Simulation summary

## Al₃As₂Sb in Imm2, #44, (100) facet, 6.2 Å thick film
HSE06@PBE results
theoretical min. direct gap: 0.956 eV

## MgHgZnS₃ in P3m1, #156
LDA results
theoretical min. direct gap: 0.726 eV

## SnSSe in C2/m, #12, freestanding sheet, layer number N = 1
HSE06@PBE results
theoretical min. direct gap: 1.782 eV

## InSe in R3m, sheet, 1 layer
r2SCAN+rVV10 results
theoretical min. direct gap: 2.157 eV
expt.: bulk InSe (rhombohedral, R3m): smallest direct gap 1.35 eV

## rutile hafnium oxide, (001) facet, 4.9 Å thick film
HSE06@PBE results
theoretical min. direct gap: 4.117 eV
expt.: bulk HfO2 (phase not stated): smallest direct gap 5.9 eV

## SnBiSbTe₄ in R3m, #160, freestanding sheet, layer number N = 1
LDA results
theoretical min. direct gap: 0.871 eV

## 4H-germanium, (0001) facet, hydrogen-terminated film, 20.0 Å thick
rSCAN results
theoretical min. direct gap: 0.424 eV

## rutile SnO2 in P42/mnm, (110) surface, 10.1 Å film
r²SCAN results
theoretical min. direct gap: 1.304 eV
expt.: SnO2 (P42/mnm): band gap 3.5 eV (n-type electrode)

## rock-salt SnSe in Fm-3m, (001) surface, 15.0 Å film
HSE results
theoretical min. direct gap: 0.369 eV
expt.: bulk SnSe (orthorhombic (GeS-type, Pnma)): smallest direct gap 1.07 eV (single crystal, 20 K, photoreflectance)

## YPO4, (100) film, about 10 Å thick
PBE0@PBE results
theoretical min. direct gap: 7.748 eV

## ordered In₀.₇₅Al₀.₂₅As in Cm, #8, (010) facet, 6.3 Å thick film
HSE06@PBE results
theoretical min. direct gap: 1.213 eV

## NaSnP in P6₃mc, #186, (112̄0) facet, 7.9 Å thick film
GGA-PBE results
theoretical min. direct gap: 0.960 eV